1. LaIrSi-type PtBaAs: r2SCAN meta-GGA ΔH_f -1.2 eV atom⁻¹
2. BeLiNaI4 (I-4, No. 82): r²SCAN+rVV10 ΔH_f -1.1 eV atom⁻¹
3. La3Ga (I-42m): r²SCAN+rVV10 ΔH_f -0.3 eV atom⁻¹
4. Na13Ca3C2P2 (P4/mmm): r2SCAN meta-GGA ΔH_f -0.2 eV atom⁻¹
5. HfCs2Cl6 (Fm-3m, No. 225): r2SCAN meta-GGA ΔH_f -2.3 eV atom⁻¹
6. half-Heusler PbNiZr: r2SCAN meta-GGA ΔH_f -0.5 eV atom⁻¹
7. Cs3P7 (P41, No. 76): r2SCAN meta-GGA ΔH_f -0.6 eV atom⁻¹
8. Be2ThCaSi2 (Pmma, No. 51), no spin: r2SCAN meta-GGA ΔH_f -0.5 eV atom⁻¹
9. Zn2HgS3 (Cmc21, No. 36): HSE06 hybrid DFT ΔH_f -0.7 eV atom⁻¹
10. BaSi2 (I41/amd, No. 141): r²SCAN+rVV10 ΔH_f -0.4 eV atom⁻¹; vs observed: BaSi2 (Pnma): formation enthalpy = -140 kJ/mol, or -0.484 eV/atom (powder, Knudsen effusion vapour pressures)
11. Li6Zn2O5 (C2/m): r²SCAN+rVV10 ΔH_f -1.9 eV atom⁻¹
12. SnBiSbO6 (P312, No. 149): HSE06 hybrid DFT ΔH_f -1.4 eV atom⁻¹
13. PbAu3Si (Amm2, No. 38): DFT (PBEsol) ΔH_f -0.1 eV atom⁻¹
14. Pd5Ti3 (P4/mmm, No. 123): r2SCAN meta-GGA ΔH_f -0.6 eV atom⁻¹
15. Bi2YO4Cl (P4/mmm, No. 123): r2SCAN meta-GGA ΔH_f -2.2 eV atom⁻¹
16. Be12Pd (I4/mmm, No. 139): r2SCAN meta-GGA ΔH_f -0.1 eV atom⁻¹